DFT results

Nb3VSn2 (#38), at the lattice parameters of HfNb3Sn2 / DFT-r2SCAN / lowest optical phonon frequency at Γ (imaginary shown as negative) 96.76 1/cm
LaTiSiGe2 (#119), at the lattice parameters of LaTiAlGe2 / DFT-r2SCAN / D(E) averaged from about 0.2 eV below to about 0.2 eV above E_F 0.924 states/eV per atom / Drude plasma energy ħω_p averaged over directions 2.902 eV / ab-plane unscreened plasma frequency 2.694 eV / Drude plasma energy ħω_p along the c axis 3.280 eV / product of resistivity and electron mean free path, averaged over directions 15.61 10⁻¹⁶ Ω m² / in-plane ρ_0 × λ (⊥ c) 17.81 10⁻¹⁶ Ω m²
ZrTi2AgN (#123), -1% axial strain in the [110] direction / DFT-PBEsol / D(E) averaged from about 0.2 eV below to about 0.2 eV above E_F 0.869 states/eV per atom / strain energy E_s 1.080 meV atom⁻¹ / applied uniaxial stress (σ > 0 for tension) -2.361 GPa
titanium(I) fluoride (#166), (0001)-plane biaxial strain: -2% / rVV10 (remark: without LO-TO splitting) / ω_max(Γ) 525 1/cm
Y2IrRh (Fm-3m) / DFT-r2SCAN / D(E) averaged from about 0.2 eV below to about 0.2 eV above E_F 0.397 states/eV per atom / avg. Fermi velocity v_F 4.844 10⁵ m/s / Drude plasma energy ħω_p averaged over directions 3.965 eV / product of resistivity and electron mean free path, averaged over directions 19.01 10⁻¹⁶ Ω m²
HfCu3 (#221) / AM05+SOC / D(E) averaged from about 0.2 eV below to about 0.2 eV above E_F 1.024 states/eV per atom
PdAu4Sn (#12) / DFT-HSE06 / cell volume per atom 17.8 Å³/atom
BaZnGe (#194) / HSEsol / cell volume per atom 26.9 Å³/atom [experiment: volume 27.68 Å³/atom (diffraction)]
YAgSe2 (P212121) / DFT-PBEsol / cell volume per atom 23.7 Å³/atom
wurtzite cadmium(II) telluride / DFT-HSE06 / density 5.634 g/cm3 / mean NN distance 2.841 Å / a-axis lattice constant 4.637 Å / lattice parameter c 7.598 Å / ⟨d_NN⟩ (Te site, 4-fold coordination) 2.843 Å [experiment: density 5.9 g/cm³ (wurtzite, 300 K), a = 4.57, c = 7.47 Å (wurtzite, 298 K)]
CsIO3 (R3m) / PET-OMAD-S (machine-learned potential) (remark: without LO-TO splitting) / ω_max(Γ) 691 1/cm
In2Al2GaP4As (#44) / r2SCAN+D3(BJ) / E_form -0.52 eV atom⁻¹
Zn2Sb2O7 (#15) / DFT-PBEsol (remark: without LO-TO splitting) / ω_max(Γ) 879 1/cm
LaIBr2 (#36), +2% axial strain in the [100] direction / rVV10 / lowest optical phonon frequency at Γ (imaginary shown as negative) 47.63 1/cm
Li4TiSnO6 (#12) / DFT-r2SCAN / E_form -2.43 eV atom⁻¹
PbCdSTe (#160) / PET-OMAD-S (machine-learned potential) / stiffness matrix element C44 11.36 GPa / Poisson's ratio ν_H in the Hill approximation 0.358 / longitudinal wave velocity of the polycrystalline aggregate 2.123 km/s / S-wave velocity of the polycrystalline material 0.997 km/s / Debye temperature from elastic constants 105.3 K